## KHF2 (I4/mcm), under uniaxial strain of -0.75% in the [100] direction
LDA results
atomic volume: 12.1 Å³/atom
experiment: unstrained KHF2 (I4/mcm): volume 13.68 Å³/atom (diffraction)

## MgTiTa2O8 (P2)
MACE-MPA-0 (machine-learned potential) results
remark: without LO-TO splitting
highest phonon wavenumber at q = 0 (without LO–TO splitting): 830 cm-1

## Ta2NbWO8 (C2/m), Immm atomic arrangement
PET-OMAD-S (machine-learned potential) results
atomic volume: 11.5 Å³/atom

## Co6HfZr2Si6 (C2/m), (100) in-plane biaxial strain of +3%
SevenNet-l3i5 (machine-learned potential) results
atomic volume: 13.9 Å³/atom

## Cd4SSe2Te (P3m1), P3m1 configuration, 30% heteroatomic pairs
PBEsol results
formation energy per atom: -0.50 eV/atom

## InNiSb2 (P-4m2)
SevenNet-l3i5 (machine-learned potential) results
atomic volume: 28.2 Å³/atom

## Mn2FeNi (P4/mmm), under uniaxial strain of -1.5% in the [110] direction
PBE results
unit-cell edge length a: 2.852 Å
unit-cell parameter c: 11.55 Å
mass density: 7.935 g cm⁻³
average nearest-neighbor distance: 2.458 Å
minimum first-shell coordination distance d_min of Ni: 2.497 Å
distance from nickel to the furthest atom in its first coordination sphere: 2.520 Å

## L10 MnIr (P4/mmm)
LDA results
magnetic moment per atom: 0.00 μ_B/atom

## CaVAsO6 (Cm)
r2SCAN results
mass density: 3.384 g cm⁻³
average nearest-neighbor distance: 1.765 Å
unit-cell edge length a: 10.35 Å
lattice constant b: 3.709 Å
unit-cell parameter c: 6.895 Å
lattice angle β of the conventional cell: 103.8 degrees

## ordered Zr0.5Ti0.5O2 (Pmmn)
LDA results
calculated E_gap: 2.20 eV
experiment: Zr0.5Ti0.5O2 (alloy, Pbcn): band gap 3.65 eV (diffuse reflectance at room temperature)

## hexagonal Ag2O (P-3m1)
PW91 results
DOS near EF (about ±0.2 eV): 0.610 states/eV per atom
average electron speed at the Fermi level: 3.982 10⁵ m/s

## ZrS2, sheet
PBEsol results
average nearest-neighbor distance: 2.550 Å
geometric thickness (center to center of the outermost atoms): 2.900 Å
unit-cell edge length a: 3.633 Å
⟨d⟩ from the Zr site to its 6 NNs: 2.550 Å

## Bi2O2Se (I4/mmm), under uniaxial strain of -2.4% in the [001] direction
PBEsol results
remark: without LO-TO splitting
highest phonon wavenumber at q = 0 (without LO–TO splitting): 432 cm-1

## GeS, sheet, ε_biax = +1.2% in plane
PBEsol results
electron affinity (EA): 3.33 eV

## CuPt-ordered In0.5Ga0.5Sb, (0001) in-plane biaxial strain of -1%
LDA results
strain energy Es: 2.028 meV/atom
average in-plane normal stress (+ tensile, − compressive): -1.083 GPa

## RuCo (Cm)
PBEsol results
atomic volume: 11.8 Å³/atom

## In5Sb2As3 (C2)
LDA results
formation energy per atom: -0.16 eV/atom

## CdAlS2F (P4/mmm), on the lattice of PbAlS2F
LDA results
DOS near EF (about ±0.2 eV): 0.199 states/eV per atom
isotropic shear modulus μ (Hill approximation): 38.69 GPa
Hill-averaged Young's modulus: 98.47 GPa
single-crystal elastic constant C11: 132.7 GPa
single-crystal elastic constant C12: 70.79 GPa
single-crystal elastic constant C13: 19.16 GPa

## TiO2-II, (001) in-plane biaxial strain of -0.5%
PBEsol results
unit-cell edge length a: 4.515 Å
lattice constant b: 5.473 Å
unit-cell parameter c: 4.908 Å
mass density: 4.374 g cm⁻³
average nearest-neighbor distance: 1.870 Å
minimum first-shell coordination distance d_min of O: 1.870 Å
experiment: TiO2 (Pbcn): a = 4.531, b = 5.501, c = 4.906 Å (powder, on the paper's own axes); unstrained TiO2 (α-PbO2 type, Pbcn): density 4350 kg/m³ (theoretical density from unit cell)

## AgCuAl2 (P-6m2), (0001) in-plane biaxial strain of -1.5%
r2SCAN results
DOS near EF (about ±0.2 eV): 0.202 states/eV per atom
average in-plane normal stress (+ tensile, − compressive): -3.851 GPa

## SnSi2 (Fm-3m)
PBE results
Fermi-level density of states: 0.640 states/eV per atom
ΔE relative to C2/m: 633.4 meV/atom

## WReO6, sheet, ε_biax = +2.4% in plane
r2SCAN results
remark: doubtful
DOS near EF (about ±0.2 eV): 0.194 states/eV per atom

## ZrTaGe2 (Pmm2)
LDA results
atomic volume: 17.2 Å³/atom

## RbBF4 (P4/mbm)
PET-MAD-S 1.6 (machine-learned potential) results
formation energy per atom: -2.67 eV/atom
experiment: RbBF4 (Pnma): formation enthalpy -1880 kJ/mol

## In5B2P4As3 (R3m)
GFN1-xTB (tight binding) results
lowest zone-centre optic mode frequency (negative when imaginary): -46.11 cm-1

## WSSe (P-6m2)
rSCAN results
remark: doubtful: it includes the strain energy of another functional's geometry
formation energy per atom: -0.76 eV/atom

## vacancy-ordered double perovskite K2TiCl6 (Fm-3m)
LDA results
atomic volume: 23.1 Å³/atom
experiment: volume 26.08 Å³/atom (diffraction)

## FePO4 (Cmcm)
PBEsol results
remark: not the ground state
magnetic moment per atom: 0.79 μ_B/atom

## GaTaSe4 (Cmmm)
vdW-DF results
remark: doubtful: it includes the strain energy of another functional's geometry
formation energy per atom: -0.44 eV/atom

## Pb3ZrTi2O9 (Cmm2)
MACE-MPA-0 (machine-learned potential) results
isotropic shear modulus μ (Hill approximation): 33.11 GPa
Hill-averaged Young's modulus: 85.45 GPa

## ordered Sn0.125Ge0.25Si0.625 (P3m1), (0001) in-plane biaxial strain of +0.8%
rev-vdW-DF2 results
DOS near EF (about ±0.2 eV): 0.116 states/eV per atom

## Si2AsP, sheet, -2% biaxial strain in its plane
HSE06@PBE results
calculated E_gap: 2.44 eV